DFT results

[DFT-r2SCAN] AlH2O10P3 [P21/c, no. 14]: elastic constant (C44) = 35.0 GPa, elastic constant (C55) = 28.7 GPa, elastic constant (C66) = 43.7 GPa, elastic constant (C15) = -13.5 GPa, elastic constant (C25) = 0.0 GPa, elastic constant (C35) = -16.6 GPa
[DFT-r2SCAN] PtSc2Si3 [Fmmm, no. 69]: permittivity at 633 nm (ε1) = 11, permittivity at 633 nm (ε2) = 24
[DFT-r2SCAN] IrPd2Rh [R3m, no. 160]: interband ε2 (0.5 eV) = 162, interband ε2 (0.75 eV) = 117, interband ε2 (1 eV) = 69, interband ε2 (1.25 eV) = 47, interband ε2 (1.5 eV) = 37, interband ε2 (2 eV) = 29
[DFT-r2SCAN] Ta13Nb3 [Amm2]: permittivity at 633 nm (ε1) = -4.0, permittivity at 633 nm (ε2) = 7.4
[DFT-r2SCAN] zircon-type holmium orthovanadate: elastic constant (C11) = 269 GPa, elastic constant (C12) = 52.8 GPa, elastic constant (C13) = 92.1 GPa, elastic constant (C33) = 334 GPa, elastic constant (C44) = 50.7 GPa, elastic constant (C66) = 19.6 GPa [expt.: C11 246.4 GPa, C33 310.5 GPa, C44 48.5 GPa, C66 16.1 GPa]
[DFT-r2SCAN] Mn3Pt12Ag [P4/mmm]: energy of formation = -0.39 eV per atom
[r2SCAN with spin–orbit coupling] AgCl3CsTl [P21/m, no. 11]: r2SCAN gap with the coupling = 3.39 eV
[DFT-HSE06] Ba2NpS5Zn [Cmc21, no. 36]: calculated band gap = 2.33 eV
[r2SCAN+U] Ag3CuF8Li3 [C2/m, no. 12]: volume = 11.8 Å³ per atom
[DFT-r2SCAN] Ga2OSc4 [I4/mmm, no. 139]: quadrupole coupling size (O) = 2.30 MHz, highest NQR line (O) = 0.690 MHz
[DFT-r2SCAN] O4Sr2Tc [I4/mmm, no. 139]: electron mass (in the ab plane) = 1.4 m_e, electron mass (along c) = 1.4 m_e
[DFT-r2SCAN] Co2ZnZr2 [Immm, no. 71]: elastic constant (C11) = 197 GPa, elastic constant (C12) = 107 GPa, elastic constant (C13) = 119 GPa, elastic constant (C22) = 240 GPa, elastic constant (C23) = 79.6 GPa, elastic constant (C33) = 221 GPa
[DFT-r2SCAN] LaN2Ti [Pmmn, no. 59]: mean Bader charge (La) = 1.67 e, mean Bader charge (Ti) = 1.86 e, mean Bader charge (N) = -1.77 e
[DFT-r2SCAN] CsCuF3 [I4/mcm, no. 140]: volume = 16.4 Å³ per atom
[r2SCAN+rVV10 shifted to the HSE06 gap] CrCsP2S6Se [C2, no. 5]: refractive index at 589 nm (perpendicular to the ab plane) = 2.21, refractive index at 589 nm (along b) = 2.43, refractive index at 589 nm (along a) = 2.49
[DFT-r2SCAN] NbSbZr [I4/mmm, no. 139]: volume = 21.2 Å³ per atom